{"formula": "In₂Ga₄PAs₅", "sg": "Pmm2, no. 25", "case": "[001] axis strained uniaxially by -1.2%", "xc": "HSE06", "lowest zone-centre optic mode frequency (negative when imaginary) [cm⁻¹]": 52.72}
{"formula": "15R-ZnS", "sg": "R3m", "case": "-3% uniaxial strain along [1-100]", "experiment": "unstrained ZnS (F-43m): highest zone-centre phonon = 278 cm⁻¹ (at 16 K, by Raman scattering)", "xc": "PBEsol", "remark": "without LO-TO splitting", "highest phonon wavenumber at q = 0 (without LO–TO splitting) [cm⁻¹]": 342}
{"formula": "Mn3Pd2", "sg": "P4/mmm", "xc": "PBEsol", "remark": "not the ground state; doubtful", "B0 [GPa]": 148}
{"formula": "Rb₂InBiI₆", "sg": "R-3, no. 148", "xc": "optB88-vdW", "calculated band-gap energy [eV]": 1.10}
{"formula": "YZnPO", "sg": "R-3m", "case": "+4.5% shear strain between [1-100] and [11-20]", "xc": "r²SCAN", "elastic strain energy [meV/atom]": 6.597, "shear stress τ [GPa]": 2.855}
{"formula": "ScNiAs", "sg": "F-43m, no. 216", "case": "using the ScPdAs cell parameters", "xc": "M06-HF", "calculated smallest direct gap [eV]": 5.091, "largest on-site spin moment [μ_B]": 0.000}
{"formula": "KRhF₆", "sg": "R-3, no. 148", "case": "at 5 GPa", "xc": "LDA", "density of electronic states g(E) within roughly 0.2 eV on either side of the Fermi level [states/eV per atom]": 0.704, "spin polarisation in the vicinity of the Fermi level [%]": -98.21, "largest on-site spin moment [μ_B]": 1.090}
{"formula": "MgCdZn2", "sg": "Cmmm", "xc": "MACE-MPA-0 (machine-learned potential)", "remark": "without LO-TO splitting", "highest phonon wavenumber at q = 0 (without LO–TO splitting) [cm⁻¹]": 235}
{"formula": "Sr₂YAuO₆", "sg": "Fm-3m, no. 225", "xc": "PBEsol", "enthalpy of formation [eV atom⁻¹]": -2.14}
{"formula": "Ge₆SiC", "sg": "P3m1, no. 156", "case": "under biaxial strain of -1.5% in the (0001) plane", "xc": "PBEsol", "lowest zone-centre optic mode frequency (negative when imaginary) [cm⁻¹]": 49.85}
{"formula": "MgPbSeS", "sg": "I4₁md, no. 109", "case": "using the MgCdSeS cell parameters", "xc": "PBEsol", "remark": "without LO-TO splitting", "highest phonon wavenumber at q = 0 (without LO–TO splitting) [cm⁻¹]": 330}
{"formula": "Al₈NP₇", "sg": "P-4m2, no. 115", "xc": "r²SCAN", "remark": "without LO-TO splitting", "highest phonon wavenumber at q = 0 (without LO–TO splitting) [cm⁻¹]": 541}
{"formula": "ordered WSe₀.₇₅S₀.₂₅Te", "sg": "Pm, no. 6", "xc": "r2SCAN+rVV10", "conduction-band effective mass [m0]": 0.77}
{"formula": "ZrRuPtZn", "sg": "Pmmm, no. 47", "xc": "r2SCAN+rVV10", "mean atomic volume [Å³ per atom]": 15.4}
{"formula": "CaYS₂", "sg": "P4/mmm, no. 123", "xc": "LAK", "density of electronic states g(E) within roughly 0.2 eV on either side of the Fermi level [states/eV per atom]": 0.279, "average vF [10⁵ m/s]": 8.090}
{"formula": "Ti₃ZnC", "sg": "P6₃/mmc, no. 194", "xc": "rMS-RPBEl", "enthalpy of formation [eV atom⁻¹]": -0.43}